Calculated properties

MnIr<sub>3</sub> (I4/mmm) was studied in r2SCAN with spin–orbit coupling, where its Mn orbital magnetic moment (spin quantization axis along c) equals 0.059 μB.

Within r2SCAN with spin–orbit coupling, Cr<sub>2</sub>Pd<sub>9</sub>Zn (P4/mmm) is found to have a Cr orbital magnetic moment (spin quantization axis along c) of 0.018 μB and an orbital moment μ<sub>L</sub> of Cr for spins parallel to the a axis of 0.019 μB.

Cd replacing Ag in silver metaborate (AgBO<sub>2</sub>) (Cc) (chemical potentials set by the host's decomposition products) was studied in r2SCAN with HSE06 band edges, where its defect formation energy ΔH<sub>D</sub>,q (q = +1, E<sub>F</sub> = E<sub>V</sub>) equals 0.63 eV.

Within r2SCAN with spin–orbit coupling, Fe<sub>2</sub>Rh<sub>4</sub>Ir<sub>3</sub> (C2/m) is found to have a magneto-crystalline anisotropy energy density K<sub>MCA</sub> of 1.83 MJ/m³ and a magnetocrystalline anisotropy energy of 0.70 meV per magnetic atom.

Within r2SCAN meta-GGA, H-lanthanum borate is found to have a hole effective mass including the polaron correction of 5.7 m_e.

vanadium(III) chloride (VCl<sub>3</sub>) (P-1) was studied in r2SCAN with spin–orbit coupling, where its local orbital moment on V with [1 −0.11 −0.96] as the spin quantisation axis equals -0.036 μB and its local orbital moment on V with [0.65 1 0.28] as the spin quantisation axis equals -0.036 μB.

Within r2SCAN with spin–orbit coupling, ordered Zr<sub>0.5</sub>Ti<sub>1.5</sub>Mn (P4/mmm) is found to have a magneto-crystalline anisotropy energy density K<sub>MCA</sub> of -0.16 MJ/m³ and a magnetocrystalline anisotropy energy of -0.047 meV per magnetic atom.

ThTe3 (P21/m) was studied in r2SCAN with spin–orbit coupling (remark: The undoped crystal's own electrons and holes change the coefficient by 10 μV/K or more up to 10¹⁹ per cm³ at 600 K and up to 10²⁰ at 900 K, and the second set's often at heavier doping and lower temperature too. Those values, of which some even have their sign reversed, hang on the gap, and on giving electrons and holes the same relaxation time. r2SCAN usually makes a gap too narrow), where its undoped Seebeck coefficient at 300 K in the density-of-states scattering model equals -288 μV/K.

Within r2SCAN meta-GGA, Fe<sub>69</sub>Ni<sub>21</sub>Zr<sub>10</sub> metallic glass (at.%) (remark: a learned potential made the glass; the density missed its lab check) is found to have a mean coordination by solid-angle shells of 12.520 and a mean bond length by solid-angle shells of 2.629 Å.

CaY<sub>2</sub>RhO<sub>6</sub> (P2<sub>1</sub>/c) was studied in r2SCAN meta-GGA, where its C46 equals -4.8 GPa.

Ca4RuIr2 (C2/m) was studied in r2SCAN meta-GGA, where its size of the Ir NMR quadrupolar coupling C<sub>Q</sub> equals 219 MHz and its highest-frequency Ir NQR line equals 109 MHz.

YFe<sub>3</sub>CoB (P6/mmm) was studied in r2SCAN with spin–orbit coupling, where its magneto-crystalline anisotropy energy density K<sub>MCA</sub> equals -0.42 MJ/m³ and its magnetocrystalline anisotropy energy equals -0.051 meV per magnetic atom.

Nb2CoIr9 (P4/mmm) was studied in r2SCAN with spin–orbit coupling, where its magneto-crystalline anisotropy energy density K<sub>MCA</sub> equals -2.55 MJ/m³ and its magnetocrystalline anisotropy energy equals -2.8 meV per magnetic atom.

Within r2SCAN with HSE06 band edges, Nb replacing Hf in Na<sub>2</sub>HfSi<sub>2</sub>O<sub>7</sub> (P-1) is found to have a (0/+1) thermodynamic transition level above the valence band edge of 4.18 eV, a (0/+1) thermodynamic transition level below the conduction band edge of 2.29 eV and a (-1/0) thermodynamic transition level below the conduction band edge of 1.00 eV.

Ti4IrGa (C2/m) was studied in r2SCAN meta-GGA, where its principal EFG component V<sub>zz</sub> at the Ir site equals -14.2 ×10²¹ V/m², its asymmetry parameter of the electric field gradient at Ir equals 0.51, its size of the Ir NMR quadrupolar coupling C<sub>Q</sub> equals 280 MHz and its highest-frequency Ir NQR line equals 146 MHz.

Within G₀W₀@r2SCAN, kesterite Cu2ZnGeS4 (I-4) (on the r2SCAN structure) is found to have a computed electronic band gap of 1.86 eV. Experimentally, Cu2ZnGeS4 (I-4) has a band gap of 2.25 eV (single crystal, spectroscopic ellipsometry at room temperature).